## NiCoSe2 in Pmma
r²SCAN results
density: 7.18 g/cm³
cohesive energy: 3.87 eV/atom
states at Fermi level: 0.402 per eV per atom

## EuAc3O4S2 in No. 156
the Hubbard-I limit (on PBEsol, with multiplets scaled to measurement) results
valence of the lanthanide in the Hubbard-I limit: 3
charge-transfer energy from the filled bands to the 4f shell: 2.4 eV

## LiLaTa2O7 in No. 119
r²SCAN results
net magnetic moment: 0.00 μB/atom

## EuOF in R-3m
r²SCAN results
volume: 14.0 Å³/atom

## LuPdAs in No. 189
r²SCAN results
volume: 18.4 Å³/atom

## BeH(BH4) in No. 9
PBE results
volume: 8.8 Å³/atom

## WCo2Ni in No. 40
r²SCAN results
largest atomic moment: 1.26 μB
magnetisation: 0.00 T
size of the spin polarisation at Fermi level: 0.0 %
lead of parallel spins over the best other order: -62 meV per magnetic atom

## NaAuSe in No. 63
HSE06 results
computed least direct gap: 2.79 eV

## Na5Cu4O9 in No. 12
r²SCAN results
largest atomic moment: 0.82 μB
magnetisation: 0.00 T
lead of parallel spins over the best other order: -140 meV per magnetic atom

## Na2FeScO4 in P2/m
r²SCAN results
largest atomic moment: 3.92 μB
magnetisation: 0.00 T
lead of parallel spins over the best other order: -16 meV per magnetic atom

## NaGaSiS4 in No. 82
HSEsol results
volume: 23.2 Å³/atom

## Co4NiPt in C2/m
r²SCAN results
formation energy: -0.02 eV/atom

## NbSeI3 in P2/c
r²SCAN+rVV10 results
density: 5.33 g/cm³
energy above competing phases: 5 meV/atom
cohesive energy: 3.40 eV/atom

## La2NiRuO6 in P21/c
r²SCAN+U results
computed band gap: 0.26 eV

## LuAuSn in No. 216
r²SCAN results
computed gap's slope with the logarithm of the volume: -0.71 eV
gap's slope with pressure: 7.5 meV per GPa
computed least direct gap's slope with the logarithm of the volume: -8.50 eV

## CsNaCu6S4 in No. 12
r²SCAN results
volume: 18.3 Å³/atom

## SrBiO2I in No. 12
r²SCAN+rVV10 results
formation energy: -2.04 eV/atom

## FeGe2Te3 in No. 8
r²SCAN results
largest atomic moment: 3.33 μB
magnetisation: 0.00 T
lead of parallel spins over the best other order: -27 meV per magnetic atom

## LiTlO in No. 156
rev-vdW-DF2 results
computed band gap: 1.22 eV

## BaLu2Si2 in No. 164
r²SCAN results
density: 5.67 g/cm³
energy above competing phases: 188 meV/atom
cohesive energy: 4.51 eV/atom

## Ge2As2Se5 in No. 164
r²SCAN+rVV10 results
volume: 22.5 Å³/atom

## LiSnTa2S4 in P-3m1
r²SCAN+rVV10 results
volume: 17.9 Å³/atom

## MnTiF5 in No. 15
r²SCAN+U results
net magnetic moment: 0.00 μB/atom

## CeHfF7 in No. 4
r²SCAN results
density: 4.91 g/cm³
energy above competing phases: 23 meV/atom
cohesive energy: 6.04 eV/atom